r2SCAN meta-GGA run on Hf₂TiSiO₈ (space group I-4m2) (remark: doubtful: it includes the strain energy of another functional's geometry) finished: energy of formation = -3.51 eV/atom
PBE+D2 run on Co2FeAl (space group Cmcm) finished: density of states within about 0.4 eV of the Fermi level = 0.438 states/eV per atom, spin polarisation near the Fermi level = 5.19 %, largest spin moment on one atom = 2.771 μB; vs experimental value: CoFe0.5Al0.5 (Pm-3m): ordered moment = 2.68 μB (film, 10 nm, for Fe, 300 K, XMCD sum rules)
DFT (PBEsol) run on Re₃Mn₃In₂C₂ (space group P4mm) (remark: not the ground state) finished: volume = 13.0 Å³/atom
PBE+D3(BJ) run on TiSnSe4 (space group P-3m1), +0.5% biaxial strain in the (0001) plane finished: density of states within about 0.2 eV of the Fermi level = 0.208 states/eV per atom, energy relative to the unstrained cell = 0.309 meV/atom, mean in-plane stress, positive in tension = 0.596 GPa